Computed values

DFT (r2SCAN) predicts that Cu6TiIn (P21/m) (2 + 2 superlattice) has a density of 8.566 g/cm³, a mean distance to the nearest neighbour of 2.552 Å, a lattice constant a of 4.564 Å, a lattice constant b of 4.324 Å, a lattice constant c of 10.68 Å and a β of the conventional cell of 90.32 °.

HSE12s gives AgAuIn4 (P-6m2) (1 + 1 superlattice) a density of states within about 0.4 eV of the Fermi level of 0.285 states/eV per atom.

DFT-PBEsol gives Pd₂AlSn (P2₁/c) (2 + 2 superlattice) a volume of 17.1 Å³/atom.

r2SCAN+SOC gives HfTiN (P2/m) (remark: doubtful: it includes the strain energy of another functional's geometry) an energy of formation of -1.39 eV/atom.

DFT (r2SCAN) gives Rh₃Pt (I4/mmm) a calculated band gap of 0.00 eV.

DFT (r2SCAN) gives CuAu-ordered CuInS2 (P-4m2) a mean electron mass of 0.08 m_e. In experiments on CuInS2 (I-42d), the electron mass is 0.16 m_e.

DFT-PBEsol gives TiPtGeSi (Pm) a calculated band gap of 0.00 eV.

SevenNet-l3i5 (machine-learned potential) predicts that Sc₂AuCd (P4/mmm) has a bulk modulus of 74 GPa.

DFT-PBEsol gives alpha-USi₂ a density of states within about 0.4 eV of the Fermi level of 2.007 states/eV per atom, a shear modulus (Hill average) of 79.99 GPa, a Young's modulus (Hill average) of 204.0 GPa, an elastic constant C11 of 212.3 GPa, an elastic constant C12 of 141.9 GPa and an elastic constant C13 of 98.41 GPa.

r2SCAN+D3(BJ) predicts that a freestanding sheet of Sb₂S₂Te (two layers, turned 180°, S over S) has an electron affinity of 4.81 eV.

hybrid DFT (HSE06) predicts that MgZnC (R-3m) (2 + 2 superlattice) has a calculated band gap of 0.93 eV.

DFT (r2SCAN) gives HfZrFeNi (Amm2) an energy of formation of -0.16 eV/atom.

DFT (r2SCAN) gives RbKO2 (Aem2) (1 + 1 superlattice) a density of 3.178 g/cm³, a mean distance to the nearest neighbour of 2.131 Å, a lattice constant a of 6.632 Å, a lattice constant b of 6.908 Å, a lattice constant c of 7.144 Å and a mean distance from K to its 6 nearest neighbours of 2.713 Å.

DFT-PBEsol predicts that Ca3MgC (Pm-3m) has a highest zone-centre vibration of the computed cell of 285.5 cm⁻¹, a Poisson's ratio (Hill average) of 0.288, a longitudinal speed of sound in a polycrystal of 5.783 km/s, a transverse speed of sound in a polycrystal of 3.153 km/s and an elastic Debye temperature of 350.6 K.

DFT (LDA) predicts that rock-salt InAs has a bulk modulus of 75 GPa. Experimentally, it has a bulk modulus of 40.6 GPa (rock-salt, high-pressure phase, extrapolated to zero pressure, EDXD).

DFT (r2SCAN) gives AgCuAuBr₄ (I-4) a density of 5.896 g/cm³, a mean distance to the nearest neighbour of 2.477 Å, a lattice constant a of 5.920 Å, a lattice constant c of 11.06 Å and a mean distance from Br to its 3 nearest neighbours of 2.572 Å.

DFT (r2SCAN) predicts that LaCoInGaBi (Pmm2) (2 + 2 superlattice) has a bulk modulus of 69 GPa.

SCAN gives MgSiN₂ (Cm) a volume of 10.6 Å³/atom.

DFT-PBEsol gives ZnSnAsP (I212121) (1 + 1 superlattice) an energy of formation of -0.16 eV/atom.

r2SCAN+D3(BJ) gives a freestanding sheet of GaAlSeS (two layers, parallel, Se over Se) (remark: doubtful) an electron affinity of 3.34 eV.

vdW-DF2 predicts that Ca2Al2Ga2SnGe (Cmm2) (2 + 2 superlattice) has a volume of 24.2 Å³/atom.

DFT-PBEsol gives MnIr₅ (Cmmm) an energy of formation of -0.10 eV/atom.

r2SCAN+rVV10 predicts that PdAu₄ (Immm) has a density of states within about 0.4 eV of the Fermi level of 0.329 states/eV per atom.

DFT (r2SCAN) gives ScCu₄Sn (F-43m) a lattice constant a of 7.050 Å, a density of 7.920 g/cm³, a mean distance to the nearest neighbour of 2.629 Å and a mean distance from Cu to its 6 nearest neighbours of 2.493 Å.